Calculated properties

When AlGaAsN (Pmm2) is calculated with PBEsol, the calculated electronic band gap is 0.00 eV.
We ran PBE+D4 on MgSiO3 (C2/m) and found that its me* is 0.42 m0.
When a neutral Te vacancy defect (Vac_{Te}) in ordered GeS0.5Te0.5 (Pm) (32-atom cell, from the pure elements) is calculated with PBE (remark: doubtful: it includes the strain energy of another functional's geometry), the formation energy is 1.07 eV.
When AlIn2Ga5As8 (Cm) is calculated with MACE-MPA-0 (machine-learned potential), the Hill-averaged shear modulus GH is 27.34 GPa, the modulus of elasticity (Hill average) is 71.17 GPa, the largest normal-mode wavenumber at the simulation cell's Brillouin-zone center is 327.8 cm^-1, the mixing enthalpy with respect to Cm In3Ga5As8 and Cm Al3Ga5As8 is 6.042 meV/atom, the Voigt-Reuss-Hill Poisson ratio ν_VRH is 0.302 and the hardness (Vickers, empirical estimate) is 4.128 GPa.
We ran PBEsol on the (100) face of Si5CGe4 (Imm2) (5.6 Å film) and found that its average nearest-neighbor distance is 2.190 Å, its film thickness measured between the outermost atomic centers is 4.689 Å and its minimum nearest-neighbour distance is 1.800 Å.
We ran PBEsol on the (100) face of Al4N3F3 (C2) (4.1 Å film) and found that its average nearest-neighbor distance is 1.864 Å, its film thickness measured between the outermost atomic centers is 3.105 Å and its minimum nearest-neighbour distance is 1.819 Å.
We ran PBE on the (11-20) face of ordered Mg0.5Zn0.5O (P3m1) (9.9 Å film) and found that its ionization potential (IP) is 5.76 eV.
When a slab model of the (100) surface of InGaAlAs3 (about 8 Å thick ({100} on the underlying tetragonal axes)) is calculated with PW91, the calculated electronic band gap is 0.98 eV.
When the (100) face of SrNi2As2 (I4/mmm) (4.2 Å film) is calculated with PBE, the surface energy γ is 0.70 J/m².
We ran PBE on the (010) surface of Si4C3Ge (Cm) (4.8 Å film) and found that its electronic DOS in a window of about ±0.2 eV centered on the Fermi energy is 0.307 states/eV per atom.
We ran PET-OMat-S (machine-learned potential) on InVC2 (R3m) and found that its Hill-averaged shear modulus GH is 40.90 GPa, its modulus of elasticity (Hill average) is 111.3 GPa, its C11 is 213.0 GPa, its C12 is 118.8 GPa, its C13 is 82.85 GPa and its C33 is 205.7 GPa.
When Ga substituting for Ge (site 2 of 5) in Ge5Si5C2 (Pm) (1 in 20) is calculated with PBEsol, the calculated HOMO-LUMO energy gap ΔEHL is 0.000 eV.
When MnZnS2 (P4/mmm) is calculated with r²SCAN, the electronic DOS in a window of about ±0.2 eV centered on the Fermi energy is 0.192 states/eV per atom, the mean magnitude of the group velocity on the Fermi surface is 6.177 10⁵ m/s, the spin polarization near the Fermi level is 27.65 % and the highest spin magnetic moment among all atomic sites is 4.143 μB.
When the (110) surface of MoGeSi (I4mm) (4.6 Å film) is calculated with PBE, the average nearest-neighbor distance is 2.530 Å, the film thickness measured between the outermost atomic centers is 2.622 Å and the minimum nearest-neighbour distance is 2.474 Å.
We ran PBE on the (001) face of NiS2 (Pnma) (5.5 Å film) and found that its average nearest-neighbor distance is 2.164 Å, its film thickness measured between the outermost atomic centers is 4.751 Å and its minimum nearest-neighbour distance is 2.102 Å.
We ran PBEsol on the (11-20) face of InGaAl2P4 (P3m1) (5.9 Å film) and found that its calculated electronic band gap is 1.11 eV.
When the (010) face of Ge2N2O (Cmc21) (8.8 Å film) is calculated with PBE, the electron affinity χ is 5.02 eV.
We ran PBEsol on ZrHf2TiN4 (Cm) and found that its electronic DOS in a window of about ±0.4 eV centered on the Fermi energy is 0.357 states/eV per atom and its mixing enthalpy with respect to C2/m ZrTi3N4 and C2/m ZrHf3N4 is 8.555 meV/atom.
We ran r²SCAN on rock-salt HfN (Fm-3m) and found that its formation energy per atom is -1.88 eV/atom. As measured, it has a formation enthalpy of -369.4 kJ/mol (NaCl type).
When MoO3-II is calculated with HSE06@PBE, the calculated largest energy gap near the Fermi level is 3.631 eV and the calculated HOMO-LUMO energy gap ΔEHL is 3.631 eV. When MoO3 (Pnma) is measured, the optical gap is 3.05 eV (approximate).
We ran PBEsol on the (100) surface of Sr2GaSbO6 (I4/m) (8.3 Å film) and found that its surface energy γ is 1.23 J/m².
When MoN (P63/mmc) is calculated with LDA, the V/N is 9.7 Å³ per atom. In experiments on MoN (P63mc), the volume is 10.01 Å³/atom (diffraction).
We ran PBE on InGaPAs (R3m) and found that its V/N is 25.1 Å³ per atom.
When the (110) face of NiRu (P4/mmm) (7.2 Å film) is calculated with RPBE, the electronic DOS in a window of about ±0.2 eV centered on the Fermi energy is 1.718 states/eV per atom.